First-principles data

orthorhombic SbF3 [Ama2, no. 40] | MS2 | cell volume per atom: 16.4 Å³/atom; vs experimental value: volume = 16.76 Å³/atom (diffraction)
monoclinic Bi2Mo2O9 [P21/c, no. 14] | DFT-PBEsol | cell volume per atom: 14.6 Å³/atom; vs experimental value: volume = 14.81 Å³/atom (diffraction)
MnTiO3-I | revPBE | cell volume per atom: 11.2 Å³/atom; vs experimental value: volume = 10.89 Å³/atom (diffraction)
SbAs [R3m] | DFT-PBEsol | cell volume per atom: 25.1 Å³/atom; vs experimental value: SbAs (R-3m): volume = 25.35 Å³/atom (diffraction)
BiPS4 [Ibca] | LAK | cell volume per atom: 26.0 Å³/atom; vs experimental value: volume = 24.13 Å³/atom (diffraction)
cubic Ni3S4 [Fd-3m, no. 227] | vdW-DF-cx | cell volume per atom: 14.6 Å³/atom; vs experimental value: volume = 16.05 Å³/atom (diffraction)
LuFe2O4 [R-3m] | optB88-vdW | cell volume per atom: 12.2 Å³/atom; vs experimental value: volume = 12.34 Å³/atom (diffraction)
B1 LaSb | rVV10 | cell volume per atom: 35.8 Å³/atom; vs experimental value: volume = 34.17 Å³/atom (diffraction)
TiN | r²SCAN0 | cell volume per atom: 9.3 Å³/atom; vs experimental value: volume = 9.51 Å³/atom (diffraction)
delafossite LaCuO2 | rev-vdW-DF2 | cell volume per atom: 18.1 Å³/atom; vs experimental value: volume = 18.10 Å³/atom (diffraction)
CsCl-type TlCl | DFT-r2SCAN | cell volume per atom: 28.3 Å³/atom; vs experimental value: volume = 29.68 Å³/atom (diffraction)
AlB2-type HoB2 | SCAN | cell volume per atom: 11.7 Å³/atom; vs experimental value: volume = 11.85 Å³/atom (diffraction)
orthorhombic Rh2Si [Pnma, no. 62] | r²SCAN+D4 | cell volume per atom: 13.0 Å³/atom
1T-HfTe2 | vdW-DF-cx | cell volume per atom: 28.9 Å³/atom
orthorhombic CsSnI3 [Pnma, no. 62] | optB86b-vdW (remark: it relaxed far from the starting structure) | cell volume per atom: 45.5 Å³/atom; vs experimental value: volume = 43.59 Å³/atom (300 K, diffraction)
Heusler Ru2MnGa [Fm-3m, no. 225] | revPBE+D3 | cell volume per atom: 12.9 Å³/atom
monoclinic BaGa2Si2O8 [C2/c, no. 15] | revPBE | cell volume per atom: 15.6 Å³/atom; vs experimental value: volume = 14.66 Å³/atom (diffraction)
cubic CeB6 [Pm-3m, no. 221] | DFT-PBEsol | cell volume per atom: 9.8 Å³/atom; vs experimental value: volume = 10.12 Å³/atom (165 K, diffraction)
tetragonal YAu2 [I4/mmm, no. 139] | rVV10 | cell volume per atom: 21.8 Å³/atom
carlinite (Tl2S) | AM05 | cell volume per atom: 30.0 Å³/atom; vs experimental value: volume = 28.71 Å³/atom (diffraction)
AlB2-type NbB2 [P6/mmm] | HSE06+D3 | cell volume per atom: 8.8 Å³/atom
K2Te [Fm-3m] | MS2 | cell volume per atom: 45.3 Å³/atom; vs experimental value: volume = 46.50 Å³/atom (diffraction)
Er-211 (BaEr2CuO5) | HSE06+D3 | cell volume per atom: 12.9 Å³/atom; vs experimental value: volume = 13.53 Å³/atom (diffraction)
perovskite KMgF3 [Pm-3m, no. 221] | r²SCAN-L | cell volume per atom: 12.6 Å³/atom; vs experimental value: volume = 12.67 Å³/atom (diffraction)